DFT results

siderite (FeCO3) (R-3c, #167) | LAK | lattice constant a 4.715 Å | lattice constant c 15.449 Å [experiment: a = 4.687, c = 15.383 Å (diffraction)]
pyrite-type ZnS2 | PBE0 | lattice constant a 5.959 Å [experiment: a = 5.954 Å]